| Formula | Space group | System | Functional | Remark | Result | measured |
|---|---|---|---|---|---|---|
| rhombohedral In₄NPSb₂ | #160 | -1.5% (0001) biaxial strain | r2SCAN meta-GGA | - | theoretical energy gap 0.00 eV | - |
| tetragonal Hf₅Os₄Co | #123 | +1.5% (001) biaxial strain | SevenNet-l3i5 (machine-learned potential) | - | ΔE vs. the undeformed cell 4.225 meV/atom; half-trace of the in-plane stress tensor (compression negative) 2.669 GPa | - |
| AgCuNiSn | Pmmm | - | vdW-DF2 | - | D(E) averaged from about 0.2 eV below to about 0.2 eV above EF 0.435 states/eV per atom; Fermi velocity averaged over the Fermi surface 6.966 10⁵ m/s | - |
| orthorhombic CuAg₃V₄O₁₂ | #71 | - | DFT (PBEsol) | - | mean atomic volume 10.0 A^3/atom | - |
| Cs2NaScCl6 double perovskite | Fm-3m | -2% biaxial strain in the (001) plane | DFT (PBEsol) | doubtful: the result may have an error that comes from the set-up or the analysis | electron band mass 2.32 m_e | - |
| C15 ZrCr₂ | #227 | -1.5% (111) biaxial strain | DFT (PBEsol) | - | mean atomic volume 14.4 A^3/atom | unstrained ZrCr2 (Fd-3m): volume = 15.65 Å³/atom (diffraction) |
| monoclinic SnCd₅SeTe₅ | #8 | - | DFT (PBEsol) | - | mean atomic volume 26.8 A^3/atom | - |
| trigonal Ba₃FeSn₂O₉ | #164 | uniaxial [11-20] strain of +1.6%, laterally clamped | HSE06 hybrid DFT | - | largest atomic spin magnetic moment 3.842 μ_B | - |
| Ca2ScAg4Ge3 | P-4m2 | - | HSE06 hybrid DFT | - | theoretical energy gap 0.00 eV | - |
| tetragonal Co₄Rh | #87 | under an applied pressure of 16 GPa | PBEsol+DMFT | - | maximum long-time d-shell magnetic moment in the paramagnetic phase 0.529 μ_B; largest equal-time local magnetic moment of any d shell 1.567 μ_B; quasi-particle mass in units of the bare band mass 1.824 | - |
| In2Ge2S7 | Fd-3m | at 8 GPa | PET-OMAD-S (machine-learned potential) | - | mean atomic volume 18.6 A^3/atom | - |
| Ti3Ge2SiN8 | R3m | - | HSE06 hybrid DFT | - | theoretical energy gap 0.61 eV | - |
| Ti4Si3O | Cmmm | - | PBEsol+U | - | D(E) averaged from about 0.2 eV below to about 0.2 eV above EF 0.526 states/eV per atom | - |
| trigonal Co₂Ga₃ | #164 | +2% uniaxial strain parallel to [0001] | r2SCAN meta-GGA | - | mean atomic volume 13.5 A^3/atom | - |
| tetragonal XeBr₂ (xenon(II) bromide) | #139 | - | HSE06+D3 | - | theoretical smallest direct gap 3.527 eV | - |
| MgAgAlSe3 | Cm | Cm order with 71% unlike pairs | DFT (PBEsol) | doubtful: it relaxed to a cell whose proportions differ from the given one's by over 8% | mean atomic volume 24.8 A^3/atom | - |
| triclinic C₁₀H₁₀Cl₂CdN₆O₂ | #2 | under an applied pressure of 3 GPa | r2SCAN+D3(BJ) | - | distance from Cd to its farthest first-shell neighbor 2.577 Å; relative volume variation -10.59 % | - |
| LaY2Co4Ga2 | C2/m | +2.25% uniaxial strain along [001] | r2SCAN meta-GGA | - | net magnetic moment μ 0.57 Bohr magnetons per atom | - |
| trigonal SiC (carborundum) | #156 | - | HSE06 hybrid DFT | - | cell parameter a 3.071 Å; c 12.56 Å; density 3.244 g/cm3; avg. NN distance rNN 1.881 Å; minimum first-shell distance around C 1.880 Å; distance from C to its farthest first-shell neighbor 1.889 Å | SiC (phase not stated): density = 3.22 g/cm³ (298 K) |
| tetragonal V₂AuAl | #139 | using the Ta₂AuAl cell parameters | DFT (PBEsol) | - | elastic stiffness coefficient c13 53.91 GPa; elastic stiffness coefficient c33 160.8 GPa; elastic stiffness coefficient c44 74.10 GPa; νH 0.274 | - |
| rhombohedral In₃Ga₃PAs₅ | #146 | -1% uniaxial strain parallel to [0001] | HSE06 hybrid DFT | - | theoretical smallest direct gap 0.548 eV | - |
| Sr2NbN3 | C2/c | - | HSE06 hybrid DFT | - | theoretical energy gap 3.44 eV | - |
| trigonal CoPt | #164 | using the CoNi cell parameters | TASK | - | net magnetic moment μ 1.05 Bohr magnetons per atom | unstrained CoPt (P4/mmm): net moment = 1.2 μB/atom |
| monoclinic CaPdGa | #14 | +1% (100) biaxial strain | DFT (PBEsol) | - | mean atomic volume 20.3 A^3/atom | - |
| tetragonal Cs₂AgPbBr₅Cl | #107 | - | HSE03 | - | mean atomic volume 35.5 A^3/atom | - |
| Ti3Ni | I4/mmm | - | TM | - | D(E) averaged from about 0.2 eV below to about 0.2 eV above EF 1.425 states/eV per atom | - |
| orthorhombic TaMnIr₂ | #47 | (001) biaxial strain, ε∥ = +1.5%, ε⊥ = 0 | PBEsol+DMFT | not the ground state | maximum long-time d-shell magnetic moment in the paramagnetic phase 2.244 μ_B; largest equal-time local magnetic moment of any d shell 2.819 μ_B | - |
| Fe2Si | P-3m1 | +0.5% biaxial strain in the (0001) plane | DFT (PBEsol) | - | cell parameter a 3.904 Å; c 4.763 Å; density 7.384 g/cm3; avg. NN distance rNN 2.363 Å; minimum first-shell distance around Fe 2.354 Å; distance from Fe to its farthest first-shell neighbor 2.411 Å | unstrained Fe2Si (P-3m1): a = 3.978, c = 5.069 Å (single crystal, single-crystal X-ray diffraction); unstrained Fe2Si (phase not stated): density = 7 g/cm³ |
| IrNi4CuAl4 | Cm | -3% biaxial strain in the (100) plane | DFT (PBEsol) | - | distance from Cu to its farthest first-shell neighbor 2.703 Å; out-of-plane strain normal to (100) 2.886 % | - |
| rhombohedral LiAl₂NbO₆ | #146 | - | MACE-MPA-0 (machine-learned potential) | - | GH 71.82 GPa; Young's modulus (Voigt–Reuss–Hill average) 183.8 GPa; elastic stiffness coefficient c11 279.6 GPa; elastic stiffness coefficient c12 124.5 GPa; elastic stiffness coefficient c13 57.35 GPa; elastic stiffness coefficient c33 232.2 GPa | - |
| orthorhombic NiAgPt | #74 | under an applied pressure of 4.5 GPa | DFT (PBEsol) | - | D(E) averaged from about 0.2 eV below to about 0.2 eV above EF 1.299 states/eV per atom; degree of spin polarisation around EF -62.34 %; largest atomic spin magnetic moment 0.533 μ_B | - |
| monoclinic ScTaS₄ | #10 | (100) biaxial strain, ε∥ = +2.4%, ε⊥ = 0 | HSE06+D3 | - | theoretical smallest direct gap 1.086 eV; ΔE vs. the undeformed cell 11.79 meV/atom; half-trace of the in-plane stress tensor (compression negative) 3.616 GPa | - |